First-principles data

Rh2P (rhodium phosphide) (space group Fm-3m, cubic) | PBEsol | mean atomic volume: 14 Å³ per atom; vs experiment: volume = 13.85 Å³/atom (diffraction)
SrEuAu2 (space group Pnma) | PBE+U | mean atomic volume: 30 Å³ per atom
InAl2N3 (indium aluminum nitride) (space group Cmc2_1, orthorhombic), uniaxial [001] strain of +1.5% | PET-OMat-S (machine-learned potential) | mean atomic volume: 12 Å³ per atom
Cu2GeTe4Zn (space group I-42m, tetragonal) | PBE+D3 | mean atomic volume: 27 Å³ per atom
Ba3HfZr2O9 (barium hafnium zirconium oxide) (space group Cmmm, orthorhombic) | PBE | mean atomic volume: 15 Å³ per atom
FePd (space group R-3m) | EAM (force field) | mean atomic volume: 13 Å³ per atom
hcp Cu (space group P63/mmc) | LDA | mean atomic volume: 11 Å³ per atom; vs experiment: Cu (Fm-3m): volume = 11.50 Å³/atom (diffraction)
CsCl-type CoFe, uniaxial [110] strain of -3% | PBE | mean atomic volume: 11 Å³ per atom; vs experiment: unstrained CoFe (Pm-3m): volume = 11.66 Å³/atom (diffraction)
K2La2Ti3O10 (space group I4/mmm), +0.8% biaxial strain in the (110) plane | MACE-MPA-0 (machine-learned potential) | mean atomic volume: 14 Å³ per atom
Cr-Fe-Hg-Zn compound CrFeHgZn (space group P4mm, tetragonal), P = 4 GPa | PBEsol (remark: not the ground state) | mean atomic volume: 14 Å³ per atom
S2Se3Sn5 (space group R-3m, rhombohedral) | PBE | mean atomic volume: 27 Å³ per atom
alpha-Fe2O3 (space group R-3c, rhombohedral) | r²SCAN | mean atomic volume: 10 Å³ per atom; vs experiment: volume = 10.06 Å³/atom (diffraction)
Pb2TiRuO6 (lead titanium ruthenium oxide) (space group P4/mmm, tetragonal) | PBE | mean atomic volume: 13 Å³ per atom
GeO6Si2 (space group C222, orthorhombic), uniaxial [100] strain of -1% | PBEsol | mean atomic volume: 15 Å³ per atom
GaAlB2N4 (space group P3m1) | SevenNet-0 (machine-learned potential) | mean atomic volume: 8 Å³ per atom
pretulite (O4PSc), (001) biaxial strain, ε = +1% | PBEsol | mean atomic volume: 11 Å³ per atom; vs experiment: unstrained O4PSc (I41/amd): volume = 10.43 Å³/atom (diffraction)
LaNbO4 (space group P-4m2) | r²SCAN | mean atomic volume: 13 Å³ per atom; vs experiment: LaNbO4 (C2/c): volume = 13.95 Å³/atom (diffraction)
W-Pt compound WPt (space group Pmma, orthorhombic), (100) biaxial strain, ε = -3% | EAM (force field) | mean atomic volume: 16 Å³ per atom
FeNiB2 (iron nickel boride) (space group I-4m2, tetragonal), (110) biaxial strain, ε = -3% | PBEsol | mean atomic volume: 8 Å³ per atom
Co-Ni-Cu compound Co3Ni4Cu3 (space group P3m1, trigonal), (0001) biaxial strain, ε = -2% | MACE-MPA-0 (machine-learned potential) | mean atomic volume: 11 Å³ per atom
CuInO2 (space group P4mm) | SevenNet-l3i5 (machine-learned potential) (remark: doubtful: it relaxed to a cell whose proportions differ from the given one's by over 8%) | mean atomic volume: 14 Å³ per atom; vs experiment: CuInO2 (R-3m): volume = 13.60 Å³/atom (diffraction)
CuOSY (space group Pmm2, orthorhombic), P = 10 GPa | PBEsol | mean atomic volume: 15 Å³ per atom
AlGaAs2 (space group P-4m2), +0.8% biaxial strain in the (001) plane | PET-OMat-S (machine-learned potential) | mean atomic volume: 24 Å³ per atom
As2Br2GaTa (space group Pm, monoclinic) | PBE+D3(BJ) | mean atomic volume: 23 Å³ per atom